{"compound": "trigonal GaBP2", "space_group": "P3m1", "method": "DFT-PBE", "mean atomic volume [A^3/atom]": 16}
{"compound": "alpha-Bi2O3", "system": "-1.5% isotropic strain within the (010) plane", "method": "CHGNet 0.3.0+D3(BJ) (machine-learned potential)", "remark": "doubtful: it relaxed to a cell whose proportions differ from the given one's by over 8%", "mean atomic volume [A^3/atom]": 16, "experiment": "unstrained Bi2O3 (P21/c): volume = 16.47 Å³/atom (diffraction)"}
{"compound": "monoclinic Ti6C5", "space_group": "C2/m", "method": "PET-OMAD-S (machine-learned potential)", "remark": "without LO-TO splitting", "highest phonon wavenumber at q = 0 (without LO–TO splitting) [1/cm]": 726}
{"compound": "trigonal Cd6SSe2Te3", "space_group": "P3m1", "method": "Stillinger-Weber (force field)", "second-order elastic constant C44 [GPa]": 23.28, "polycrystalline Poisson's ratio ν (Hill average)": 0.279, "aggregate compressional wave velocity V_P [km s⁻¹]": 3.769, "S-wave velocity of the polycrystalline material [km s⁻¹]": 2.086, "Debye temperature from elastic wave velocities [K]": 222.2}
{"compound": "cubic ZrNF", "space_group": "F-43m", "system": "+1% axial strain in the [001] direction", "method": "DFT-PBEsol", "static relative permittivity": 36}
{"compound": "rhombohedral Cr2CN", "space_group": "R-3m", "system": "spins antiparallel between neighbouring (0001) planes", "method": "DFT-PBE", "magnetization M [μ_B/atom]": 0.0}
{"compound": "rhombohedral AlH3", "space_group": "R-3c", "system": "under uniaxial strain of +2% in the [0001] direction, other dimensions fixed", "method": "DFT-r2SCAN", "remark": "doubtful", "harmonic mean of the directional hole effective masses [m0]": 3.210}
{"compound": "Ni2PBr", "space_group": "R3m", "method": "MS2", "density of states within about 0.2 eV of the Fermi energy [states/eV per atom]": 0.975, "Fermi velocity averaged over the Fermi surface [10⁵ m/s]": 2.743, "spin polarisation near the Fermi level [%]": -41.92, "maximum site-projected spin moment [μB]": 1.093}